HSE06 run on BaBrI [#62] finished: calculated energy gap = 4.5 eV; vs lab value: optical gap = 5.3 eV (78 K)
HSE06 run on BrCl4ITl2Zr [#8] finished: calculated energy gap = 3.5 eV
HSE06 run on CuPdSr2 [#160] (remark: without LO-TO splitting) finished: highest phonon wavenumber at q = 0 (without LO–TO splitting) = 184 cm^-1
rVV10 run on MgSnO2 [I4mm], +1% biaxial strain in the (100) plane finished: calculated lowest direct bandgap = 1.953 eV
PBEsol run on AuHfPt2 [#139], -1% equibiaxial strain in (001) (remark: without LO-TO splitting) finished: highest phonon wavenumber at q = 0 (without LO–TO splitting) = 156 cm^-1
SCAN+rVV10 run on Ag2CdSe2SiTe2 [#5] finished: orientationally averaged effective hole mass (harmonic average) = 0.334 mₑ
PBEsol run on CGe3Si2 [#44], at 5 gigapascals (remark: without LO-TO splitting) finished: highest phonon wavenumber at q = 0 (without LO–TO splitting) = 676 cm^-1
r²SCAN+D3(BJ) run on Cu2O3S3Si2 [#25] finished: magnetic moment per atom = 0.1 μ_B/atom
PBEsol run on Al4InP5 [#119] (remark: doubtful) finished: CBM effective mass = 0.37 mₑ
r²SCAN+SOC run on Fr2Li3I2Br3 [C2/m] finished: E_f = -1.8 eV per atom
PBEsol run on AgAs4Li3Sr4 [#121] finished: G_H = 31.18 GPa, Young's modulus (Voigt–Reuss–Hill average) = 76.60 GPa, ω_max(Γ) of the simulation cell = 373.4 cm^-1, alloy formation enthalpy from the P4/nmm parent compounds LiSrAs and AgSrAs = -8.707 meV/atom, Poisson's ratio (Voigt–Reuss–Hill average) = 0.228, longitudinal sound velocity v_l (polycrystalline) = 4.347 km s⁻¹
PBEsol run on AuInPtSr [#160] (remark: without LO-TO splitting) finished: highest phonon wavenumber at q = 0 (without LO–TO splitting) = 177 cm^-1
TM run on AsCuSbSn [#160] finished: E_f = 0.2 eV per atom
PBEsol run on CdPbSe4Sn2 [#12] finished: volume = 26 Å3/atom
HSE06 run on NTiV [#123] (remark: doubtful: it includes the strain energy of another functional's geometry) finished: E_f = -1.1 eV per atom
PBEsol+D3 run on Hg2Zn2STe3 [Pm] finished: E_f = -0.2 eV per atom
LDA run on GeOV2 [#160] finished: volume = 11 Å3/atom
PBEsol run on Ga2GeSe [#122], at 6 gigapascals finished: volume = 22 Å3/atom
r²SCAN+D4 run on As2Ga2In3P3 [#44], (001) in-plane biaxial strain of +2%, no out-of-plane cell relaxation finished: calculated lowest direct bandgap = 0.642 eV
r2SCAN run on IrNi2 [#187] (remark: doubtful; without LO-TO splitting) finished: highest phonon wavenumber at q = 0 (without LO–TO splitting) = 269 cm^-1
PBE0 run on Cs2O [#225], in the unit cell of Rb2O finished: calculated energy gap = 3.8 eV; vs lab value: Cs2O (R-3m): band gap = 2.1 eV (n-type, approximate)
HSE06 run on Br2CsRb [#166] finished: calculated energy gap = 5.4 eV
PBEsol+D3 run on inverse perovskite OSnSr3, +0.8% uniaxial strain parallel to [001] (remark: without LO-TO splitting) finished: highest phonon wavenumber at q = 0 (without LO–TO splitting) = 273 cm^-1
DD-RSH-CAM run on AlCl2GaO2 [#25], in the unit cell of AlInO2Cl2 finished: calculated lowest direct bandgap = 7.489 eV
HSE06 run on LaYAuGe [Amm2] finished: bulk modulus B = 73 GPa
HSE12s run on NbMoRh2Al4 [P-4m2] finished: calculated energy gap = 0.0 eV
mBJ run on Al2Cu2S3Te [#5] finished: calculated lowest direct bandgap = 1.894 eV
r²SCAN+D3(BJ) run on Hf4S9TeZr [#156], +3% [11-20] uniaxial strain, lateral dimensions fixed finished: avg. NN distance r_NN = 2.564 Å, shortest Te nearest-neighbour distance = 2.856 Å, maximum first-shell Te–neighbour separation r_max = 2.883 Å
r2SCAN run on NbMo2 [Cmcm], at 2 GPa finished: D(E) averaged from about 0.2 eV below to about 0.2 eV above E_F = 0.480 states/eV per atom
PET-MAD-S 1.6 (machine-learned potential) run on SSe3Sn4 [#47] finished: volume = 27 Å3/atom
PBEsol run on O6Pt2Zr [#162] finished: polarization-averaged long-wavelength refractive index = 2.890
MACE-MPA-0 (machine-learned potential) run on Ba2LaNbO6 [C2/m] finished: volume = 17 Å3/atom; vs lab value: volume = 15.61 Å³/atom (300 K, diffraction)